First-principles data

C11H7ClFN3O (Cc)
functional: r2SCAN+rVV10
volume: 10.5 Å³ per atom
lab value: volume = 11.00 Å³/atom (120 K, diffraction)

Hf3FeSi3 (C2/m)
functional: r2SCAN
formation energy: -0.78 eV per atom